DFT results

Measurements on MnPS3 (C2/m) find an optical gap of 2.94 eV (with localised transitions between d levels at lower energies, at 5 K). When MnPS3 in C2/m is calculated with HSE06 hybrid DFT, the calculated band gap is 2.94 eV.
We ran r2SCAN+rVV10 on PbC12N4H10Br2 in P-1 and found that its ratio of bulk to shear moduli (K/G) is 2.20, its P-wave velocity VP is 2.74 km s⁻¹, its transverse sound velocity is 1.46 km s⁻¹, its mean sound velocity vm is 1.63 km s⁻¹, its ΘD is 205 K and its κ_min is 0.56 W/m-K.
We ran r2SCAN+rVV10 on C2H14N6O6P2Zn in Fdd2 and found that its minimum nitrogen–hydrogen bond distance d_min is 1.01 Å, its minimum carbon–nitrogen bond distance d_min is 1.33 Å, its minimum phosphorus–hydrogen bond distance d_min is 1.41 Å, its minimum phosphorus–oxygen bond distance d_min is 1.51 Å and its minimum zinc–oxygen bond distance d_min is 1.93 Å.
When cesium cerium scandium selenide (Cs2CeSc2Se6) in C2/m is calculated with r2SCAN+rVV10, the band gap pressure coefficient is 14.5 meV/GPa, the calculated volume deformation potential of the band gap aV is -0.49 eV, the calculated slope of the minimum direct gap vs. ln(V/V0) is -0.59 eV and the bulk modulus (K) is 33.9 GPa.
When intermetallic Nb2Cr in I4/mmm is calculated with r2SCAN meta-GGA, the ωp is 6.40 eV, the rms Fermi velocity ⟨v_F²⟩^(1/2) is 5.16 ×10⁵ m/s, the ρλ is 6.70 ×10⁻¹⁶ Ω m², the minimum plasma energy ħω_p is 5.14 eV, the maximum plasma frequency is 6.94 eV and the resistivity–mean free path product along the best axis is 5.65 ×10⁻¹⁶ Ω m².
We ran r2SCAN meta-GGA on LaAgZn in C2/m and found that its electronic density of states at the Fermi level N(EF) is 0.69 per eV per atom.
When cesium terbium dysprosium sulfide (Cs3Tb2DyS6) in C2/m is calculated with r2SCAN+rVV10 shifted to the HSE06 gap, the n∞ is 2.18, the electronic contribution to the dielectric constant is 4.75, the refractive index at 589 nm is 2.28, the long-wavelength Δn is 0.058, the 589 nm birefringence is 0.074 and the V-number is 15.
When intermetallic Nb5VW4 in P4/mmm is calculated with r2SCAN meta-GGA, the mean Bader effective charge QB of Nb is 0.55 e, the mean Bader effective charge QB of V is 0.17 e and the mean Bader effective charge QB of W is -0.73 e.
When intermetallic LaPd2Zn2 in I4/mmm is calculated with r2SCAN meta-GGA, the V/N is 19.4 Å³ per atom.
We ran r2SCAN+U on rubidium plutonium oxide (Rb2PuO3) in C2/m and found that its formation energy from the elements is -2.51 eV per atom.
When U2N3H in C2/m is calculated with r2SCAN meta-GGA, the formation energy from the elements is -1.42 eV per atom.
When LaAu2Ge3 in I4/mmm is calculated with r2SCAN meta-GGA, the ωp is 3.90 eV, the rms Fermi velocity ⟨v_F²⟩^(1/2) is 6.23 ×10⁵ m/s, the ρλ is 22.0 ×10⁻¹⁶ Ω m², the minimum plasma energy ħω_p is 2.21 eV, the maximum plasma frequency is 4.52 eV and the resistivity–mean free path product along the best axis is 16.8 ×10⁻¹⁶ Ω m².
We ran r2SCAN shifted to the HSE06 gap on Ca5MnN5 in Pbcm and found that its a-axis refractive index at 589 nm is 2.72, its refractive index nb at 589 nm is 2.76 and its refractive index along the c axis at 589 nm is 2.58.
When CuMnP2Se6 in C2 is calculated with r2SCAN+rVV10, the volume magnetization μ0M is 0.21 T and the electron spin polarisation at εF is 100 %.
We ran r2SCAN meta-GGA on Y4PSe3 in I4/mmm and found that its resistivity × MFP, worst axis is 37.0 ×10⁻¹⁶ Ω m².
We ran r2SCAN meta-GGA on intermetallic MgNi2Sn4 in R-3m and found that its mean ε2 over 800–2500 nm (interband only, no Drude term) is 33.